{"compound": "Zr3PS4", "space_group": "P63/mmc", "method": "r2SCAN meta-GGA", "volume [Å³/atom]": 22.8}
{"compound": "MnSn3O8", "space_group": "Pmmm", "method": "r2SCAN+rVV10", "volume [Å³/atom]": 11.3}
{"compound": "NeSF₆", "space_group": "Cmcm, No. 63", "method": "r2SCAN+rVV10", "volume [Å³/atom]": 13.1}
{"compound": "BiAl₅Si₂Te₄", "space_group": "C2/m, No. 12", "method": "r2SCAN+D4", "volume [Å³/atom]": 29.7}
{"compound": "copper molybdate", "space_group": "C2/c, No. 15", "method": "r2SCAN+U", "volume [Å³/atom]": 18.0, "measured": "CuMoO4 (P-1): volume = 11.13 Å³/atom (diffraction)"}
{"compound": "Ti₂Os₄SnGe", "space_group": "P4/mmm, No. 123", "method": "r2SCAN meta-GGA", "volume [Å³/atom]": 14.8}
{"compound": "Zr2Ir2SnTe", "space_group": "P-4m2", "method": "r2SCAN meta-GGA", "volume [Å³/atom]": 21.2}
{"compound": "CuBeTe2", "space_group": "P-4m2", "method": "optB86b-vdW", "volume [Å³/atom]": 23.6}
{"compound": "Th₂SnS₅", "space_group": "Pnma, No. 62", "method": "r2SCAN meta-GGA", "volume [Å³/atom]": 23.3}
{"compound": "Nb₆Tc₇Al", "space_group": "R3̄, No. 148", "method": "r2SCAN meta-GGA", "volume [Å³/atom]": 15.7}
{"compound": "Sr₃CaNb₄Si₂O₁₄", "space_group": "P2₁, No. 4", "method": "SCAN", "volume [Å³/atom]": 13.3}
{"compound": "MgP2", "space_group": "P41212", "method": "r2SCAN meta-GGA", "volume [Å³/atom]": 23.0}
{"compound": "Mg₂CdTeSe₂", "space_group": "Imm2, No. 44", "method": "r2SCAN+rVV10", "volume [Å³/atom]": 28.9}
{"compound": "AgBi₅Se₈", "space_group": "F4̄3m, No. 216", "method": "r2SCAN+rVV10", "volume [Å³/atom]": 31.1}
{"compound": "monoclinic gallium(III) sulfide", "space_group": "Cc, No. 9", "method": "r2SCAN+rVV10", "volume [Å³/atom]": 21.4, "measured": "volume = 21.34 Å³/atom (294 K, diffraction)"}
{"compound": "Li₂Gd₄Bi₈O₁₉", "space_group": "C2, No. 5", "method": "r2SCAN meta-GGA", "volume [Å³/atom]": 17.3}
{"compound": "CaHfO3", "space_group": "P42mc", "method": "r2SCAN meta-GGA", "volume [Å³/atom]": 12.8}
{"compound": "Nb2C", "space_group": "Fd-3m", "method": "r2SCAN meta-GGA", "volume [Å³/atom]": 14.2}
{"compound": "Al3Si7C8N2", "space_group": "P-4m2", "method": "r2SCAN meta-GGA", "volume [Å³/atom]": 10.5}
{"compound": "Na3TlF6", "space_group": "P21/c", "method": "r2SCAN+rVV10", "volume [Å³/atom]": 13.6}
{"compound": "CaY₄N₄", "space_group": "I4/m, No. 87", "method": "r2SCAN meta-GGA", "volume [Å³/atom]": 16.8}
{"compound": "Al4Ge3O12", "space_group": "C2/m", "method": "r2SCAN meta-GGA", "volume [Å³/atom]": 9.7}
{"compound": "calcium orthovanadate", "space_group": "C2/m, No. 12", "method": "r2SCAN meta-GGA", "volume [Å³/atom]": 12.9}
{"compound": "CsSc₁₂Si₂Te₁₂", "space_group": "P2₁/m, No. 11", "method": "r2SCAN+rVV10", "volume [Å³/atom]": 28.2}
{"compound": "GdSiS3", "space_group": "R-3", "method": "r2SCAN meta-GGA", "volume [Å³/atom]": 25.3}
{"compound": "ScGa₃O₆", "space_group": "Pna2₁, No. 33", "method": "r2SCAN meta-GGA", "volume [Å³/atom]": 10.8}
{"compound": "KPb2Cl5", "space_group": "P21/c", "method": "r2SCAN meta-GGA", "volume [Å³/atom]": 27.8, "measured": "volume = 27.44 Å³/atom (diffraction)"}
{"compound": "NH₄Cd₂ClF₄", "space_group": "Pnma, No. 62", "method": "r2SCAN meta-GGA", "volume [Å³/atom]": 11.5}
{"compound": "CsLaTh₂O₆", "space_group": "P3̄m1, No. 164", "method": "HSE06 hybrid DFT", "volume [Å³/atom]": 17.5}
{"compound": "Na₂GeSeS₂", "space_group": "Cmc2₁, No. 36", "method": "r2SCAN meta-GGA", "volume [Å³/atom]": 26.3}
{"compound": "CsSc₆Sb₂Te₇", "space_group": "P3̄1m, No. 162", "method": "r2SCAN+rVV10", "volume [Å³/atom]": 35.0}
{"compound": "iron monoboride", "space_group": "R3̄m, No. 166", "method": "r2SCAN meta-GGA", "volume [Å³/atom]": 8.9, "measured": "FeB (Pnma): volume = 8.23 Å³/atom (300 K, diffraction)"}